Calculated properties

DFT-HSE06 run on aragonite-type neodymium orthoborate (remark: 4f levels left out) finished: computed lowest direct bandgap = 6.38 eV
DFT-HSE06 run on rhombohedral LiBeN (space group R3m, no. 160) finished: computed lowest direct bandgap = 4.08 eV
DFT-HSE06 run on monoclinic Zr₃SnO₈ (space group P2, no. 3) finished: computed lowest direct bandgap = 5.36 eV, mass per unit volume = 5.88 g/cm3, ΔE vs. competing phases = 42 meV atom⁻¹
HSE06+D3 run on MgCdI4 (space group R-3m) finished: computed lowest direct bandgap = 3.62 eV, mass per unit volume = 5.37 g/cm3, ΔE vs. competing phases = 3 meV atom⁻¹
DFT-r2SCAN run on hexagonal Mg₂ZnN₂ (space group P6₃/mmc, no. 194) finished: computed lowest direct bandgap = 0.70 eV
DFT-HSE06 run on Zn3H2I4 (space group C2/c) finished: computed lowest direct bandgap = 3.89 eV, computed E_g (with SOC) = 3.45 eV, mass per unit volume = 3.93 g/cm3, ΔE vs. competing phases = 45 meV atom⁻¹
HSE06+D3 run on Na2CdSnTe4 (space group I-42m) finished: computed lowest direct bandgap = 1.54 eV, computed E_g (with SOC) = 1.28 eV, mass per unit volume = 4.56 g/cm3, ΔE vs. competing phases = 105 meV atom⁻¹
HSE06+D3 run on orthorhombic BaMgHgSb₂ (space group Pnma, no. 62) finished: computed lowest direct bandgap = 0.55 eV, mass per unit volume = 6.79 g/cm3, ΔE vs. competing phases = 39 meV atom⁻¹
DFT-HSE06 run on calcite-type GaBO3 (space group R-3c) finished: computed lowest direct bandgap = 6.25 eV, computed E_g (with SOC) = 6.24 eV, mass per unit volume = 4.98 g/cm3, ΔE vs. competing phases = -8 meV atom⁻¹
HSE06+D3 run on rhombohedral PbBi₂Te₄ (space group R-3m, no. 166) finished: computed lowest direct bandgap = 0.77 eV, mass per unit volume = 8.29 g/cm3, ΔE vs. competing phases = 2 meV atom⁻¹ [experimental value: density 7.93 g/cm³ (trigonal, X-ray density)]
DFT-HSE06 run on KBiSe2 (space group R-3m) finished: computed lowest direct bandgap = 2.11 eV, computed E_g (with SOC) = 1.18 eV [experimental value: band gap 1.09 eV (powder, diffuse reflectance); KBiSe2 (alloy, Fm-3m): band gap 0.84 eV (diffuse reflectance)]
DFT-HSE06 run on triclinic Gd₄Ti₃O₁₂ (space group P-1, no. 2) finished: computed lowest direct bandgap = 4.45 eV
DFT-HSE06 run on orthorhombic lithium chromium oxide (space group Pnma, no. 62) finished: computed lowest direct bandgap = 4.78 eV
DFT-HSE06 run on tetragonal vanadyl arsenate (space group P4/n, no. 85) finished: computed lowest direct bandgap = 3.84 eV
DFT-HSE06 run on trigonal platinum disulfide (space group P-3m1, no. 164) finished: computed lowest direct bandgap = 1.34 eV
r²SCAN+U run on orthorhombic sodium cuprate(III) (space group Cmcm, no. 63) finished: computed lowest direct bandgap = 1.44 eV
DFT-HSE06 run on triclinic Ce₂AuP₂O (space group P-1, no. 2) finished: computed lowest direct bandgap = 0.63 eV
DFT-PBEsol run on monoclinic MgW₂O₆ (space group P2₁/c, no. 14) finished: computed lowest direct bandgap = 0.93 eV
DFT-HSE06 run on cubic Zn₄Te₃Se (space group P-43m, no. 215) finished: computed lowest direct bandgap = 2.08 eV
r²SCAN+U run on orthorhombic SrCu₂Ge₂O₇ (space group Pnma, no. 62) finished: computed lowest direct bandgap = 2.46 eV
DFT-HSE06 run on tetragonal Si₇Se₁₂S₂ (space group I-42d, no. 122) finished: computed lowest direct bandgap = 3.03 eV, mass per unit volume = 3.01 g/cm3, ΔE vs. competing phases = 34 meV atom⁻¹
DFT-HSE06 run on triclinic Na₆PdSc₂O₇ (space group P-1, no. 2) finished: computed lowest direct bandgap = 3.77 eV, computed E_g (with SOC) = 3.65 eV
DFT-HSE06 run on LiVRuGe (space group F-43m) finished: computed lowest direct bandgap = 1.44 eV
r²SCANh run on rhombohedral Cd₂SnGe₃Te₄Se₂ (space group R3m, no. 160) finished: computed lowest direct bandgap = 1.27 eV, computed E_g (with SOC) = 1.06 eV, mass per unit volume = 5.87 g/cm3, ΔE vs. competing phases = 51 meV atom⁻¹
DFT-HSE06 run on LiPtAsO5 (space group P-1) finished: computed lowest direct bandgap = 4.05 eV
DFT-HSE06 run on cubic Be₄SeO₇ (space group F-43m, no. 216) finished: computed lowest direct bandgap = 2.02 eV, computed E_g (with SOC) = 2.02 eV
DFT-HSE06 run on trigonal Tl₂Zn₃Te₄ (space group P-3m1, no. 164) finished: computed lowest direct bandgap = 0.42 eV
DFT-HSE06 run on monoclinic LuOSe (space group C2/m, no. 12) finished: computed lowest direct bandgap = 2.22 eV
DFT-HSE06 run on cubic CdZnI₄ (space group P-43n, no. 218) finished: computed lowest direct bandgap = 3.97 eV
DFT-HSE06 run on hexagonal InGaO₃ finished: computed lowest direct bandgap = 3.51 eV, computed E_g (with SOC) = 3.28 eV [experimental value: InGaO3 (β-Ga2O3 type, C2/m): band gap 3.3 eV (approximate)]
r²SCANh run on monoclinic La₂Ti₃O₉ (space group P2₁/m, no. 11) finished: computed lowest direct bandgap = 3.75 eV, computed E_g (with SOC) = 3.54 eV, mass per unit volume = 5.47 g/cm3, ΔE vs. competing phases = 21 meV atom⁻¹
r²SCAN+rVV10 run on CuGa2AsS2 (space group I-4m2) finished: computed lowest direct bandgap = 0.41 eV